Calculated properties

At the DFT (LDA) level, ScY2InO6 (space group R3) shows a computed direct band gap of 4.017 eV. At the GFN1-xTB (tight binding) level, AlB3N4 (space group P-4m2) (+3% biaxial strain in the (110) plane) shows a computed direct band gap of 1.698 eV. According to PBE0@PBE, CuPt-type In0.5Al0.5P has a computed direct band gap of 2.794 eV. When In0.5Al0.5P (alloy, F-43m) is measured, the smallest direct gap is 2.69 eV (film, 5 K). According to DFT-PBEsol, matlockite-type SrFCl (space group P4/nmm) has a computed direct band gap of 5.749 eV. According to HSE06@PBE, Li2SrSiO4 (space group P3121) (at 15 GPa) has a computed direct band gap of 7.267 eV. According to HSE06@PBE, PbTeO3 (space group P21/m) (+1% uniaxial strain along [010]) has a computed direct band gap of 3.452 eV. At the HSEsol level, Sc2InN3 (space group P4/mmm) (+3% [001] uniaxial strain) (remark: doubtful: the step to a band edge, which was taken from another method's bands, may not hold here) shows a computed direct band gap of 1.303 eV. According to DFT-PBEsol, CdZn2In2O6 (space group R3m) has a computed direct band gap of 0.224 eV.